Simulation summary

Fr2Rb2CuAg3Te4 in Cm by HSE → computed VBM–CBM gap 1.19 eV
Pb2Sn2HgTe5 in Cm by HLE17 → computed VBM–CBM gap 0.65 eV
fergusonite NbLaO4, -1.2% equibiaxial strain in (001) by r²SCAN → computed VBM–CBM gap 4.20 eV [measured: unstrained NbLaO4 (monoclinic fergusonite, C2/c): band gap = 4.35 eV (powder, UV-vis diffuse reflectance)]
SrLaGa4 in I-4m2, on the lattice of SrLaSi4 by r2SCAN+D3(BJ) → computed VBM–CBM gap 0.00 eV
PdScAs in F-43m, No. 216 by M06-HF → computed VBM–CBM gap 4.42 eV
Pd3S2 in R32, No. 155 by PBEsol+DMFT → computed VBM–CBM gap 0.00 eV
Sc2AlN3 in Immm, +3.6% uniaxial strain along [010], other dimensions held by HSE → computed VBM–CBM gap 1.64 eV
TaLaO4 in I41/a, No. 88, +3.6% equibiaxial strain in (001) by r2SCANh+SOC → computed VBM–CBM gap 5.97 eV
Co2AlGe2 in P-3m1, +2% biaxial strain in the (0001) plane, other dimensions held by LDA → computed VBM–CBM gap 0.00 eV
GaCl3 in P-1, No. 2, at a pressure of 3 GPa by evGW@r2SCAN → computed VBM–CBM gap 7.21 eV
CaLaPt4 in F-43m by HSE → computed VBM–CBM gap 0.00 eV
Si2S3O in C2, No. 5 by HSE12s → computed VBM–CBM gap 4.55 eV
Nb2MgO6 in Amm2, No. 38, with the lattice vectors of MgV2O6 by HISS → computed VBM–CBM gap 5.71 eV [measured: unstrained Nb2MgO6 (Pbcn): optical gap = 4.2 eV (single crystal, 15 K, optical absorption edge)]
PbAg2BeTe4 in I-42m, No. 121 by GGA-PBEsol → computed VBM–CBM gap 0.00 eV
Ga2InSc3N6 in P3m1, No. 156, with the lattice vectors of Sc3InAl2N6 by HSE → computed VBM–CBM gap 1.59 eV
AlMg in Cmmm, No. 65, with the lattice vectors of MgZn by HSE → computed VBM–CBM gap 0.00 eV [measured: unstrained AlMg (phase not stated): band gap = 0 eV (metallic, no gap)]